First-principles data

C6H8Cl6Cu2N4 [P-1], -2.4% biaxial strain in the (001) plane, other dimensions held; rVV10 (remark: not the ground state); magnetic moment: 0.08 Bohr magnetons per atom
CuAl2-type FeSn2, -2.4% biaxial strain in (001), no Poisson relaxation; r²SCAN+rVV10; magnetic moment: 0.59 Bohr magnetons per atom
RhCo7 [#187], ε_biax = +1.2% in the (11-20) plane; r²SCAN; magnetic moment: 1.69 Bohr magnetons per atom
NdBi2O4Cl [#123]; sX-LDA; magnetic moment: 0.38 Bohr magnetons per atom
fct FePt; LDA; magnetic moment: 1.53 Bohr magnetons per atom; vs expt.: net moment 1.7 μB/atom
Hf2SnV2Te10 [P-3m1]; r²SCAN+rVV10; magnetic moment: 0.19 Bohr magnetons per atom
MnPt7Si2 [#139]; WC; magnetic moment: 0.42 Bohr magnetons per atom
Pd3Co3Pt2Ni2 [P4mm]; r²SCAN; magnetic moment: 0.95 Bohr magnetons per atom
Pd2CrTe4 [C2/m], spins 90° spiral; LDA (remark: doubtful); magnetic moment: 0.00 Bohr magnetons per atom
RuCoNi2 [#44], ε_[001] = +1.5%, uniaxial; PBEsol; magnetic moment: 0.80 Bohr magnetons per atom
Mn2FePtNi4Pd4 [P1]; HSE06; magnetic moment: 1.41 Bohr magnetons per atom
BaMnSb2O8 [#12], two-up, one-down spin sequence; r²SCAN; magnetic moment: 0.08 Bohr magnetons per atom
Cr2NiAu [#123], +2.4% [110] uniaxial strain, lateral dimensions fixed; rev-vdW-DF2; magnetic moment: 0.00 Bohr magnetons per atom
FeCo4Pt [P6/mmm], +4.5% shear strain between [0001] and [11-20]; PBEsol+SOC; magnetic moment: 1.64 Bohr magnetons per atom
Sc3VCo4 [#166], same cell size and shape as Sc3VRu4; PBEsol; magnetic moment: 0.28 Bohr magnetons per atom
ReNiSn [#216]; WC; magnetic moment: 0.70 Bohr magnetons per atom